DFT results

Compound, Space group, Case, Method, Result, experimental value
monoclinic SrNbSbO6, Cm, -, optB86b-vdW, calculated smallest direct gap 2.819 eV, -
monoclinic AlB3SbAs3, Pm, -, HSE06, calculated smallest direct gap 1.160 eV, -
rhombohedral Ga5AlP2As4, R3, +2.4% uniaxial strain along [1-100], GAM, calculated smallest direct gap 0.626 eV, -
orthorhombic Sc2S2Te, Immm, +3% biaxial strain in the (100) plane, HSE06, calculated smallest direct gap 2.156 eV, -
tetragonal strontium hafnate, I4/mcm, +1% biaxial strain in the (001) plane, optB88-vdW, calculated smallest direct gap 4.146 eV, "SrHfO3 (Pnma): band gap = 6.1 eV (film, spectroscopic ellipsometry)"
tetragonal AgGa4AlTe8, P-42m, -, HISS+SOC, calculated smallest direct gap 1.160 eV; hole mass (harmonic mean over directions) 0.262 m_e, -
orthorhombic S (sulphur), C222_1, -1.5% biaxial strain in the (001) plane, GLLB-SC, calculated smallest direct gap 3.103 eV, -
monoclinic Tl2ZrCl4IBr, Cm, +4.5% biaxial strain in the (001) plane, vdW-DF3-opt1, calculated smallest direct gap 2.526 eV, -
RbMgRhCl6, P312, -, HSE06, calculated smallest direct gap 3.635 eV, -
rhombohedral ScInN2, R-3m, +0.8% biaxial strain in the (0001) plane, PBEsol, calculated smallest direct gap 2.401 eV, -
monoclinic Cd4SSe3, Pm, -0.8% biaxial strain in the (001) plane, HSE06, "calculated smallest direct gap 1.622 eV; energy relative to the unstrained cell 0.833 meV/atom; mean in-plane stress, positive in tension -0.594 GPa", -
cubic MgNbOsGa, F-43m, -, r2SCAN, calculated smallest direct gap 1.104 eV, -
SiP, R3m, "+3% uniaxial strain along [1-100], other dimensions held", r²SCAN+D3(BJ), calculated smallest direct gap 1.957 eV, unstrained SiP (Cmc21): band gap = 1.71 eV
GeSiO4, Cmmm, -, GW (G0W0@HSE06), calculated smallest direct gap 6.593 eV, -
Rb2NaAsCl6, Fm-3m, -, evGW0@r²SCAN, calculated smallest direct gap 5.545 eV; median energy of the optical transitions 10.95 eV, -
tetragonal K2TeBr6 (potassium hexabromotellurate), I4/m, on the lattice of Rb2TeBr6, GW (G0W0@r²SCAN), calculated smallest direct gap 4.160 eV, -
Rb2Sc2F4Br3Cl, I4mm, -4.5% biaxial strain in the (001) plane, AM05, calculated smallest direct gap 3.478 eV, -
tetragonal Al3P2As, P-4m2, -, HSE12, calculated smallest direct gap 2.414 eV, -
tetragonal MgHfN2, I4_1/amd, -, HSE06, calculated smallest direct gap 1.798 eV, -
HSbS2, C2/m, +0.8% biaxial strain in the (010) plane, HSE06+D3(BJ), "calculated smallest direct gap 2.196 eV; energy relative to the unstrained cell 0.435 meV/atom; mean in-plane stress, positive in tension 0.411 GPa", -
orthorhombic GaAl2N3, Imm2, -, HSE06, calculated smallest direct gap 4.598 eV, "GaAl2N3 (alloy, P63mc): band gap = 4.87 eV (film, optical transmittance and reflectance)"
monoclinic Bi4Te4I3Cl, Cm, -, SCAN0, calculated smallest direct gap 2.297 eV, -
trigonal RbZnSbCl6, P312, -, r²SCAN0, calculated smallest direct gap 5.231 eV, -
monoclinic BiSeBr (bismuth selenobromide), P2_1/m, -, GW (G0W0@PBE), calculated smallest direct gap 2.447 eV, "BiSeBr (Pnma): smallest direct gap = 1.54 eV (film, room-temperature photoluminescence peak)"
monoclinic LaCuSe2, C2/m, -, MS1, calculated smallest direct gap 1.710 eV, -
monoclinic Na2Te5, C2/m, -, r²SCAN+SOC, calculated smallest direct gap 0.313 eV, -
orthorhombic MgSiO3 (magnesium metasilicate), Ibam, +1.12% shear strain between [001] and [010], HSE06, calculated smallest direct gap 6.558 eV; energy relative to the unstrained cell 0.286 meV/atom; shear stress 0.584 GPa, "unstrained MgSiO3 (enstatite, Pbca): band gap = 8.8 eV (300 K, normal-incidence specular reflectance)"
trigonal B3PAsSb, P3m1, -1.5% biaxial strain in the (0001) plane, HSE06, "calculated smallest direct gap 2.546 eV; energy relative to the unstrained cell 7.506 meV/atom; mean in-plane stress, positive in tension -5.697 GPa", -
RhScBr6, C2, on the lattice of RhAlBr6, LC-ωPBE, calculated smallest direct gap 8.225 eV, -
rhombohedral CaAgSeCl, R-3m, -, revPBE0, calculated smallest direct gap 3.375 eV, -
trigonal Rb2SnCl6 (rubidium hexachlorostannate), P-3m1, -, CAM-B3LYP, calculated smallest direct gap 6.760 eV, "Rb2SnCl6 (Fm-3m): optical gap = 4.42 eV (powder, diffuse reflectance)"
Al2PSb, Pmc21, -, PBEsol, calculated smallest direct gap 0.778 eV, -